First-principles data

formula; space group; case; functional; remark; result; experiment
uranium dibismuthide; P4/nmm; -; hybrid DFT (HSE06); not the ground state; calculated band gap 0.00 eV; band gap = 0 eV (a metal, no gap)
Ni₈As₂P; C2/m; -1.6% biaxial strain in the (001) plane; SOGGA; -; density of states within about 0.4 eV of the Fermi level 0.569 states/eV per atom; -
AuAg₂Sn₃; P6₃/mmc; -; DFT (LDA); doubtful: it includes the strain energy of another functional's geometry; formation energy -0.02 eV/atom; -
L10 iron platinum; -; -; OFR2; -; net magnetic moment 1.64 μB/atom; net moment = 1.7 μB/atom
CaIr₂Sn₇; I4/mmm; -; DFT (r2SCAN); -; "density 8.901 g/cm³; mean distance to the nearest neighbour 2.862 Å; lattice constant a 4.589 Å; lattice constant c 22.25 Å; mean distance from the Sn site to its first shell of neighbours 3.064 Å"; -
VPdTe₄; Cm; -; optB88-vdW; -; "density of states within about 0.2 eV of the Fermi level 0.595 states/eV per atom; spin polarisation near the Fermi level 33.65 %; largest spin moment on one atom 1.135 μB"; -
HfZrVS6; P3m1; -; rev-vdW-DF2; -; net magnetic moment 0.11 μB/atom; -
Ti₇Te; Fm3̄m; -; DFT (r2SCAN); -; formation energy -0.14 eV/atom; -
δ-AuSn; P63/mmc; -2% biaxial strain in the (0001) plane; MVS; -; "density of states within about 0.2 eV of the Fermi level 0.332 states/eV per atom; mean Fermi velocity 11.90 10⁵ m/s"; -
chalcopyrite copper aluminum sulfide; I4̄2d; +2% biaxial strain in the (110) plane, other dimensions held; hybrid DFT (HSE06); -; "onset of strong absorption (10 per μm) 4.086 eV; reflectance at 589 nm 17.68 %; refractive index at 589 nm 2.451; extinction coefficient at 589 nm 0.000; refractive index at 193 nm 2.376; extinction coefficient at 193 nm 0.892"; unstrained CuAlS2 (chalcopyrite, I-42d): refractive index = 2.4
Sc4In3Se; Cmmm; -; PET-OMAD-S (machine-learned potential); without LO-TO splitting; highest zone-center phonon frequency 241 cm-1; -
Rb3MnO4; I-42m; -; LAK; -; net magnetic moment 0.25 μB/atom; -
TaPd; P4/nmm; +3% biaxial strain in the (001) plane; OFR2; -; volume 16.6 Å³/atom; -
In₃GaAs₄; Amm2; +3% biaxial strain in the (001) plane; hybrid DFT (HSE06); -; "energy relative to the unstrained cell 18.33 meV/atom; mean in-plane stress, positive in tension 2.895 GPa"; -
geikielite (MgTiO3); R-3; -4.5% uniaxial strain along [0001]; PBEsol+DMFT; -; "largest lasting moment of a d shell in the paramagnet 0.000 μB; largest instantaneous moment of a d shell 1.167 μB"; -
W₃Si₂; P4/mbm; on the lattice of Nb3Si2; DFT-PBEsol; -; bulk modulus 168 GPa; -
LaNi; Cmcm; -; DFT (r2SCAN); -; longest distance from La to its first shell of neighbours 3.237 Å; -
Li₃SO₄F; P4̄3m; -; SevenNet-l3i5 (machine-learned potential); -; formation energy -2.05 eV/atom; -
KBrI₆; R3̄m; -; DFT (LDA); -; calculated band gap 0.74 eV; -
Zn₇S₂Te₅; R3m; -; DFT-PBEsol; -; volume 25.4 Å³/atom; -
VTe; Cmcm; -1.2% uniaxial strain along [100]; DFT (r2SCAN); -; net magnetic moment 0.00 μB/atom; -
CdHgS₂; Pna2₁; -1.5% biaxial strain in the (001) plane; r²SCAN+SOC; -; hole mass (harmonic mean over directions) 0.358 m_e; -
Ru₂NiPtSi₂; P4/mmm; -; optB86b-vdW; -; lowest optical phonon at the zone centre (negative if imaginary) 89.08 cm⁻¹; -
FeCoPt₂; Pmmm; -; EAM (force field); -; volume 12.8 Å³/atom; -
La₂Pd₃CuGa₄; P4̄m2; -; PET-OMAD-S (machine-learned potential); doubtful: it relaxed to a cell whose proportions differ from the given one's by over 8%; "elastic constant C11 110.8 GPa; elastic constant C12 89.85 GPa; elastic constant C13 91.19 GPa; elastic constant C33 129.6 GPa; elastic constant C44 14.00 GPa"; -
Ba₂Cd₂AsSbF₂; P4mm; -; DFT-PBEsol; -; lowest optical phonon at the zone centre (negative if imaginary) 57.55 cm⁻¹; -
MgWCo₄Ga₂; P4/mmm; -; MACE-MPA-0 (machine-learned potential); -; bulk modulus 166 GPa; -
CS₁₄; R3̄m; -; r²SCAN+rVV10+SOC; -; hole mass (harmonic mean over directions) 2.612 m_e; -
Cu2CdGeTe4; I-42m; -1% uniaxial strain along [001]; DFT-PBEsol; -; volume 27.8 Å³/atom; -
C₁₄H₂₂Cl₂Cu₂N₄O₂; P1̄; -; r²SCAN+D3(BJ); -; volume 9.3 Å³/atom; volume = 9.98 Å³/atom (293 K, diffraction)
Ti₄CoPd; P4/mmm; -; MACE-MPA-0 (machine-learned potential); without LO-TO splitting; highest zone-center phonon frequency 317 cm-1; -
GaSnO₃; P3̄1m; on the lattice of AlSnO3; DFT (r2SCAN); -; "mean distance to the nearest neighbour 1.946 Å; mean distance from the Ga site to its 6 nearest neighbours 1.943 Å"; -